DFT results

compound	space group	case	theory	remark	result	observed
Tb3ThN4	No. 65	-	r2SCAN	-	volume 15.6 Å³/atom	-
tetragonal CaTiO3 perovskite	-	-	r2SCAN	-	volume 11.2 Å³/atom	volume = 11.76 Å³/atom (298 K, diffraction)
beta-MgMoO4	C2/m	gap: G0W0, wavelength: 589, thickness: 500	r²SCAN with independent particles and G0W0's gap, where absorption reaches 1 per μm	by direct transitions alone, 0.12 eV above the indirect gap	photon energy at which absorption reaches 1 per μm 6.88 eV	-
antiperovskite Ti3TlN	-	-	PBEsol	-	density 8.36 g/cm³; energy above competing phases 27 meV/atom; states at Fermi level 0.75 per eV per atom	-
PbAl2O4	No. 40	-	HSE06	-	volume 14.3 Å³/atom	volume = 14.14 Å³/atom (diffraction)
Ca2BeN2	No. 139	-	r2SCAN	-	electrons' distance to the next band at their edge 1.55 eV; holes' least distance to the next band, among the states near their edge 0.00 eV; hole mass in the lightest direction 0.76 mₑ; hole mass in the heaviest direction 16.87 mₑ; distance from the holes' edge to the other spin's 0.00 eV; holes' distance to the next band at their edge 0.00 eV	-
chalcopyrite ZnGeP2	-	-	AMSET without the carriers' screening of phonons (r²SCAN's bands fitted to HSE06's, with spin-orbit coupling)	-	share of polar phonons in the pure crystal's scattering of electrons at 900 K 89 %; ratio of the best axis's peak power factor with electrons at 900 K by AMSET to the worst axis's at that doping 1.2; peak power factor with electrons at 900 K by AMSET along the best axis 88.2 μW/(cm K²); conductivity with 10¹⁹ electrons per cm³ at 900 K by AMSET 104 S/cm; mobility with 10¹⁹ electrons per cm³ at 900 K by AMSET 65 cm²/(V s)	-
Hg8Pb3(012)	No. 2	-	r2SCAN	-	surface energy 0.27 J/m2	-
Na3Cu3P2	No. 166	-	HSE06	-	computed band gap 1.00 eV	-
Mn4Al11	P-1	(10-1) surface	r2SCAN	-	surface energy 1.47 J/m2	-
La2Sc2Si2O	No. 139	-	PBEsol	-	energy of formation -1.48 eV/atom	-
ZnTi4N3(021)	No. 63	-	r2SCAN	-	surface energy 1.97 J/m2	-
chalcopyrite CdSiAs2	-	-	r2SCAN	-	lattice thermal conductivity in its best direction at 300 K by the Boltzmann equation in r2SCAN 7.94 W/(m K)	-
In11S16(111)	No. 115	-	r²SCAN+rVV10	-	surface energy 0.50 J/m2	-
eitelite Na2Mg(CO3)2	-	-	rev-vdW-DF2	-	volume 10.5 Å³/atom	volume = 10.52 Å³/atom (diffraction)
La2Rh2Sn(31-1)	No. 15	-	r2SCAN	-	work function 3.26 eV	-
KMgSb	No. 129	-	r2SCAN	-	bulk modulus 25 GPa	-
SrPrCuSe3	No. 62	-	r²SCAN+rVV10	-	energy of formation -1.78 eV/atom	-
Sr2Al6O11	No. 58	-	r²SCAN0	-	computed least direct gap 7.18 eV; density 3.85 g/cm³; energy above competing phases -4 meV/atom	-
Ca2PbSnTe4	No. 123	-	r²SCAN+rVV10	-	volume 32.6 Å³/atom	-
KAlTe2	No. 140	-	B3LYP	-	energy of formation -1.04 eV/atom	-
InZr4N3	P63/mmc	-	Meep, on r²SCAN	-	wire-grid extinction ratio at 248 nm 30.2 dB; wire-grid transmittance at 248 nm 44 %	-
chalcopyrite MgSiP2	I-42d	start: r²SCAN	G0W0@r²SCAN	-	least direct gap by G0W0 from r2SCAN 2.34 eV; excess of the least direct gap over the band gap by G0W0 from r2SCAN 0.00 eV	band gap = 2.03 eV (chalcopyrite, 298 K, pseudodirect, E perpendicular to c, photoconductivity)
Ca12Be17O29	No. 216	-	HSE06	-	computed band gap 5.05 eV	-